DFT results

Formula & Symmetry & Case & Theory & Remark & Result & experimental value \\
\hline
ordered Cd$_{0.875}$Zn$_{0.125}$Te & P3m1, no. 156 & - & HSE06 hybrid DFT & - & theoretical maximum gap around the Fermi energy 1.548 eV; theoretical ε(lowest unoccupied) − ε(highest occupied) 1.548 eV & - \\
Ba2 Se4 Ti1 & P2$_1$/m, no. 11 & neutral O interstitial, supercell size: 28 atoms & HSEsol & - & theoretical maximum gap around the Fermi energy 2.727 eV; theoretical ε(lowest unoccupied) − ε(highest occupied) 2.727 eV & - \\
Ag3 Mn3 Na3 S1 Te5 & Cm, no. 8 & dopants close together & HSE06 hybrid DFT & not the ground state & theoretical maximum gap around the Fermi energy 1.228 eV; theoretical ε(lowest unoccupied) − ε(highest occupied) 1.228 eV; net magnetic moment of the simulation cell (spin only) 30 Bohr magnetons; largest local magnetic moment (spin contribution) 4.644 Bohr magnetons; pair interaction energy (negative = attractive) -0.239 eV & - \\
Hf2TiGeO8 & P2 & neutral Ge-on-Hf antisite (site 2 of 2), 36-atom cell & SCAN+rVV10 & - & theoretical maximum gap around the Fermi energy 3.422 eV; theoretical ε(lowest unoccupied) − ε(highest occupied) 3.422 eV & - \\
Ag1 As1 S1 & Pnma, no. 62 & neutral missing S atom, supercell size: 48 atoms & r2SCAN meta-GGA & - & theoretical maximum gap around the Fermi energy 0.411 eV; theoretical ε(lowest unoccupied) − ε(highest occupied) 0.411 eV & - \\
stillwellite-type PbBPO$_5$ & - & - & r²SCAN+rVV10 & - & theoretical maximum gap around the Fermi energy 5.053 eV; theoretical ε(lowest unoccupied) − ε(highest occupied) 5.053 eV & - \\
Na4Ca2Ge2ICl11 & P1 & middle pair & r2SCAN meta-GGA & - & theoretical maximum gap around the Fermi energy 4.018 eV; theoretical ε(lowest unoccupied) − ε(highest occupied) 4.018 eV & - \\
Mo1 S3 Se1 W1 & P$\bar{6}$m2, no. 187 & - & PBEsol0 & - & theoretical maximum gap around the Fermi energy 1.494 eV; theoretical ε(lowest unoccupied) − ε(highest occupied) 1.494 eV & - \\
Ba1 Ca1 P2 Zn1 & Cmc2$_1$, no. 36 & substitutional Lu impurity at the Ca site, 1/12 substitution & HSE06 hybrid DFT & - & theoretical maximum gap around the Fermi energy 1.100 eV; theoretical ε(lowest unoccupied) − ε(highest occupied) 0.000 eV & - \\
Cl2 I1 Na1 & R$\bar{3}$m, no. 166 & - & HSE06 hybrid DFT & - & theoretical maximum gap around the Fermi energy 2.410 eV; theoretical ε(lowest unoccupied) − ε(highest occupied) 2.410 eV & - \\
Mg1 O8 Sn3 Zn1 & Cm, no. 8 & neutral missing O atom (site 1 of 6), supercell size: 26 atoms & PBE0 & - & theoretical maximum gap around the Fermi energy 3.173 eV; theoretical ε(lowest unoccupied) − ε(highest occupied) 3.173 eV & - \\
Al2Te5 & C2/m & - & rVV10 & - & theoretical maximum gap around the Fermi energy 0.848 eV; theoretical ε(lowest unoccupied) − ε(highest occupied) 0.848 eV & - \\
Al3 As4 In3 P2 & C222, no. 21 & neutral missing Al atom (next to 4 As), supercell size: 24 atoms & r2SCAN meta-GGA & - & theoretical maximum gap around the Fermi energy 1.260 eV; theoretical ε(lowest unoccupied) − ε(highest occupied) 0.000 eV & - \\
Al3 Cd2 In1 O8 & Cm, no. 8 & substitutional Ag impurity at the Cd site (site 2 of 2), 1/4 substitution & HSE06 hybrid DFT & - & theoretical maximum gap around the Fermi energy 1.405 eV; theoretical ε(lowest unoccupied) − ε(highest occupied) 1.405 eV; net magnetic moment of the simulation cell (spin only) 1 Bohr magnetons; largest local magnetic moment (spin contribution) 0.365 Bohr magnetons & - \\
orthorhombic MgSiN2 & Pna21 & - & HISS & - & theoretical maximum gap around the Fermi energy 6.494 eV; theoretical ε(lowest unoccupied) − ε(highest occupied) 6.494 eV & band gap 5.6 eV (X-ray emission and absorption) \\
shcherbinaite (V$_2$O$_5$) & - & substitutional As impurity at the vanadium site, dopant: As, 12.5% & DFT (PBEsol) & - & theoretical maximum gap around the Fermi energy 1.312 eV; theoretical ε(lowest unoccupied) − ε(highest occupied) 1.312 eV & undoped V2O5 (Pmmn): optical gap 2.31 eV (powder, diffuse reflectance) \\
S4 Se3 Zn7 & R3m, no. 160 & - & DFT (PBEsol) & - & theoretical maximum gap around the Fermi energy 1.403 eV; theoretical ε(lowest unoccupied) − ε(highest occupied) 1.403 eV & - \\
Ba2 Bi1 Lu1 O6 & R$\bar{3}$, no. 148 & substitutional Ge impurity at the Bi site, 1/4 substitution & HSE06 hybrid DFT & - & theoretical maximum gap around the Fermi energy 2.635 eV; net magnetic moment of the simulation cell (spin only) 1 Bohr magnetons; largest local magnetic moment (spin contribution) 0.142 Bohr magnetons & - \\
Cs4CdNi3F12 & R-3m & Fe substituting for Ni (site 1 of 2), 1 in 6 & HSE06 hybrid DFT & doubtful & theoretical maximum gap around the Fermi energy 3.120 eV; theoretical ε(lowest unoccupied) − ε(highest occupied) 1.728 eV; net magnetic moment of the simulation cell (spin only) 10 Bohr magnetons; largest local magnetic moment (spin contribution) 3.705 Bohr magnetons & - \\
Li1 Mn1 O5 P1 & P$\bar{1}$, no. 2 & substitutional Ge impurity at the P site, 1/4 substitution & HSE12 & - & theoretical maximum gap around the Fermi energy 3.061 eV; theoretical ε(lowest unoccupied) − ε(highest occupied) 3.061 eV; net magnetic moment of the simulation cell (spin only) 1 Bohr magnetons; largest local magnetic moment (spin contribution) 2.650 Bohr magnetons & - \\
Al6 Ge5 & R$\bar{3}$c, no. 167 & substitutional Sn impurity at the Al site, 1/24 substitution & PBEsol+D3(BJ) & - & theoretical maximum gap around the Fermi energy 0.222 eV; theoretical ε(lowest unoccupied) − ε(highest occupied) 0.000 eV & - \\
As4 Ga3 In3 P2 & P1, no. 1 & - & HSE06 hybrid DFT & - & theoretical maximum gap around the Fermi energy 0.682 eV; theoretical ε(lowest unoccupied) − ε(highest occupied) 0.682 eV & - \\
ε-InSe & - & substitutional Re impurity at the In site (site 2 of 2), 1/16 substitution & HSE06+D3(BJ) & doubtful: the moment doesn't fit the electron count, so bands are partly filled on this k-mesh & theoretical maximum gap around the Fermi energy 0.576 eV; theoretical ε(lowest unoccupied) − ε(highest occupied) 0.000 eV; net magnetic moment of the simulation cell (spin only) 1.5 Bohr magnetons; largest local magnetic moment (spin contribution) 0.947 Bohr magnetons & undoped InSe (P-6m2): band gap 1.31 eV (4 K, near-band-edge photoluminescence peak) \\
antifluorite Li$_2$O & - & - & HLE16 & - & theoretical maximum gap around the Fermi energy 7.012 eV; theoretical ε(lowest unoccupied) − ε(highest occupied) 7.012 eV & band gap 8.0 eV (single crystal) \\
GaAlBP3 & P3m1 & Zn substituting for B (site 1 of 2), 1 in 6 & HSE06 hybrid DFT & - & theoretical maximum gap around the Fermi energy 1.473 eV; theoretical ε(lowest unoccupied) − ε(highest occupied) 0.000 eV & - \\
C2 Mg1 & P4$_2$/mnm, no. 136 & - & N12-SX & - & theoretical maximum gap around the Fermi energy 3.926 eV; theoretical ε(lowest unoccupied) − ε(highest occupied) 3.926 eV & - \\
Cs3 F7 Mn1 & P4/mbm, no. 127 & substitutional K impurity at the Cs site (10-fold site), 1/12 substitution & DFT (PBEsol) & - & theoretical maximum gap around the Fermi energy 2.217 eV; theoretical ε(lowest unoccupied) − ε(highest occupied) 2.217 eV & - \\
CsRb2IrO4 & I-4m2 & - & DFT (PBEsol) & - & theoretical maximum gap around the Fermi energy 0.769 eV; theoretical ε(lowest unoccupied) − ε(highest occupied) 0.000 eV & - \\
ScGa2Al3N6 & P3m1 & - & GW (G₀W₀@HSE06) & - & theoretical maximum gap around the Fermi energy 4.492 eV; theoretical ε(lowest unoccupied) − ε(highest occupied) 4.492 eV & - \\
tetragonal SiS2 & I-42d & Rh substituting for Si, 1 in 8 & HSE06 hybrid DFT & - & theoretical maximum gap around the Fermi energy 1.615 eV; net magnetic moment of the simulation cell (spin only) 1 Bohr magnetons; largest local magnetic moment (spin contribution) 0.498 Bohr magnetons & - \\
CaSiN2 & Pna21 & C substituting for N (site 1 of 2), 1 in 16 & RS-DDH & - & theoretical maximum gap around the Fermi energy 2.642 eV; theoretical ε(lowest unoccupied) − ε(highest occupied) 2.305 eV; net magnetic moment of the simulation cell (spin only) 1 Bohr magnetons; largest local magnetic moment (spin contribution) 0.419 Bohr magnetons & undoped CaSiN2 (Pbca): optical gap 4.5 eV (at an unstated temperature, by diffuse reflectance) \\
Al5 As6 Ga2 P1 & Cm, no. 8 & neutral P-on-Ga antisite (next to 4 As), supercell size: 28 atoms & DD-r²SCANH & - & theoretical maximum gap around the Fermi energy 0.774 eV; theoretical ε(lowest unoccupied) − ε(highest occupied) 0.531 eV & - \\